ZnC6H2O4N2·2H2O (P-1): calculated and measured properties

Volume. Calculations give 9.12 Å³/atom with r2SCAN+rVV10. In the lab it is 9.71 Å³/atom (293 K, diffraction).